Computed values

At the SCAN level, MgCdSe2 [I-42d] (remark: doubtful: it includes the strain energy of another functional's geometry) shows an energy of formation of -1.07 eV/atom.

According to r2SCAN meta-GGA, Hf$_2$N$_2$O [C2/m, #12] (-2% isotropic strain within the (001) plane) has a lattice constant a of 13.32 Å, a lattice constant b of 3.174 Å, a lattice constant c of 8.227 Å, a density of 11.65 g/cm³, a mean distance to the nearest neighbour of 2.099 Å and a shortest distance from Hf to its first shell of neighbours of 2.034 Å.

According to PET-OMat-S (machine-learned potential), VFe3 [Pm-3n] (remark: without LO-TO splitting) has a top optical phonon of 348 cm-1.

When unstrained ZnGeP2 (I-42d) is measured, the volume is 20.05 Å³/atom (diffraction). According to GAM, chalcopyrite-type zinc germanium phosphide (-1% isotropic strain within the (110) plane) has a volume of 20.2 Å³/atom.

According to GGA-PBEsol, Pd$_4$Pt$_3$Ge$_4$ [P3m1, #156] has a density of states within about 0.4 eV of the Fermi level of 0.317 states/eV per atom.

According to GGA-PBEsol, SnCr$_3$ [Pm$\bar{3}$n, #223] has a Poisson's ratio (Hill average) of 0.306, a longitudinal speed of sound in a polycrystal of 6.355 km/s, a transverse speed of sound in a polycrystal of 3.361 km/s and an elastic Debye temperature of 472.8 K.

At the r2SCAN+D3(BJ)-ATM+SOC level, Al$_3$Au$_4$La [P4/mmm, #123] (remark: doubtful: it includes the strain energy of another functional's geometry) shows an energy of formation of -0.60 eV/atom.

At the SCAN level, γ′-tetracobalt nitride shows a net moment of 1.32 μB/atom.

In experiments on ZnTe (cubic, F-43m) at ambient pressure, the density is 5.51 g/cm³ (298 K). According to HSE06 hybrid DFT, zinc telluride (ZnTe) [P6$_4$22, #181] (at 8 gigapascals) has a lattice constant a of 4.132 Å, a lattice constant c of 9.424 Å, a density of 6.899 g/cm³, a mean distance to the nearest neighbour of 2.595 Å, a shortest distance from Zn to its first shell of neighbours of 2.595 Å and a longest distance from Zn to its first shell of neighbours of 2.595 Å.

According to r2SCAN meta-GGA, Au$_2$BaO$_2$ [I4$_1$/amd, #141] (remark: doubtful) has a mean distance to the nearest neighbour of 2.150 Å, a lattice constant c of 10.62 Å and a mean distance from the Au site to its 2 nearest neighbours of 2.036 Å.

According to SevenNet-l3i5+D3(BJ) (machine-learned potential), Cs2HfI3Cl3 [Fmm2] has a volume of 38.4 Å³/atom.

According to r2SCAN meta-GGA, Zn$_2$Ni$_9$Fe [P4/mmm, #123] has a volume of 11.0 Å³/atom.